linear response in r2SCAN predicts that Nb$_{4}$CoNi (P4/mcc, no. 124) (spin-orbit: if heavy) has an electron-phonon coupling λ of 0.63. linear response in r2SCAN predicts that ZrRhSn (P$\bar{6}$2c, no. 190) has an electron-phonon coupling λ of 0.50. Measurements on ZrN (Fm-3m) find an electron–phonon coupling constant of 0.6266 (by McMillan's formula). linear response in r2SCAN predicts that rocksalt ZrN (spin-orbit: if heavy) has an electron-phonon coupling λ of 0.84. linear response in r2SCAN predicts that W$_{2}$Tc$_{5}$Ge$_{2}$ (I4/mmm, no. 139) has an electron-phonon coupling λ of 0.83. linear response in r2SCAN predicts that NaIn4Se5 (I4/m) has an electron-phonon coupling λ of 1.01. linear response in r2SCAN gives WRe (P4$_{2}$/mmc, no. 131) an electron-phonon coupling λ of 1.60. When PdTe2 (P-3m1) is measured, the electron–phonon coupling constant is 0.59 (polycrystal, by McMillan's formula, McMillan formula with mu* = 0.13). linear response in r2SCAN predicts that PdTe$_{2}$ (Pa$\bar{3}$, no. 205) has an electron-phonon coupling λ of 0.83. linear response in r2SCAN gives LiCu2Si (Fm-3m) (spin-orbit: if heavy) an electron-phonon coupling λ of 0.28. linear response in PBEsol gives B$_{4}$CN$_{2}$ (Imma, no. 74) an electron-phonon coupling λ of 0.29. linear response in r2SCAN gives Rh$_{2}$B (Pbcn, no. 60) (spin-orbit: if heavy) an electron-phonon coupling λ of 0.42. linear response in r2SCAN predicts that Y$_{2}$CuSi$_{3}$ (P$\bar{6}$m2, no. 187) (spin-orbit: if heavy) has an electron-phonon coupling λ of 0.42. linear response in r2SCAN predicts that MgZn2-type ScRe$_{2}$ has an electron-phonon coupling λ of 0.62. linear response in r2SCAN gives MgAl$_{3}$ (P3m1, no. 156) (spin-orbit: if heavy) an electron-phonon coupling λ of 0.53. linear response in PBEsol gives LaBi2 (C2/m) an electron-phonon coupling λ of 0.39. linear response in r2SCAN predicts that SrErS$_{2}$ (R$\bar{3}$m, no. 166) has an electron-phonon coupling λ of 0.32. linear response in r2SCAN gives Ho$_{2}$Cu$_{2}$In (P4/mbm, no. 127) an electron-phonon coupling λ of 0.57. linear response in r2SCAN gives PrZn$_{2}$ (Imma, no. 74) an electron-phonon coupling λ of 0.84. linear response in r2SCAN predicts that NiRuBe$_{2}$ (Fm$\bar{3}$m, no. 225) (spin-orbit: if heavy) has an electron-phonon coupling λ of 0.49. linear response in r2SCAN predicts that Y2AgSi3 (P-6m2) (spin-orbit: if heavy) has an electron-phonon coupling λ of 0.54. linear response in r2SCAN predicts that ScZrN2 (R-3m) has an electron-phonon coupling λ of 0.51. linear response in r2SCAN gives Ti4SiC3 (P63/mmc) an electron-phonon coupling λ of 0.48. Experimentally, NbB2 (P6/mmm) has an electron–phonon coupling constant of 0.36 (polycrystal, by McMillan's formula, McMillan formula from calorimetric Tc and Debye temperature). linear response in r2SCAN predicts that NbB$_{2}$ (R$\bar{3}$m, no. 166) has an electron-phonon coupling λ of 0.13. linear response in r2SCAN predicts that gamma-Nb$_{4}$N$_{3}$ has an electron-phonon coupling λ of 0.88. linear response in r2SCAN gives Zr$_{6}$AlO (R$\bar{3}$, no. 148) an electron-phonon coupling λ of 0.60. linear response in PBEsol gives V6CoGa (Pm-3) an electron-phonon coupling λ of 1.01. linear response in r2SCAN predicts that Ca$_{2}$ScO$_{3}$ (Immm, no. 71) has an electron-phonon coupling λ of 0.35. linear response in r2SCAN gives ScAl$_{4}$Ti$_{5}$N$_{10}$ (P3m1, no. 156) (spin-orbit: if heavy) an electron-phonon coupling λ of 0.73. linear response in r2SCAN predicts that Sc$_{3}$SeS$_{2}$ (P$\bar{3}$m1, no. 164) has an electron-phonon coupling λ of 0.83. linear response in r2SCAN predicts that Mo$_{2}$CH (R$\bar{3}$m, no. 166) (spin-orbit: if heavy) has an electron-phonon coupling λ of 0.81. linear response in PBEsol gives Nb$_{2}$MoGe$_{2}$ (P4/mbm, no. 127) an electron-phonon coupling λ of 0.67. linear response in r2SCAN gives V$_{6}$GeAs (Pm$\bar{3}$, no. 200) an electron-phonon coupling λ of 0.90. linear response in r2SCAN gives Co$_{3}$NiSi$_{8}$ (Pm$\bar{3}$m, no. 221) an electron-phonon coupling λ of 0.30.